Calculated properties

Compound	Space group	System	expt.	Functional	Volume per atom [Å3/atom]
NbWTe4	P-6m2	-	-	rev-vdW-DF2	26.1
In2GaAl3P6	Cm	-2% uniaxial strain along [010]	-	PBEsol	21.7
Ba2LaTaO6	R-3	-	-	PET-OMAD-S (machine-learned potential)	16.1
1:2 ordered perovskite barium magnesium niobium oxide	-	P = 7.5 GPa	Ba3MgNb2O9 (P-3m1) at ambient pressure: volume = 13.64 Å³/atom (diffraction)	r²SCAN	13.1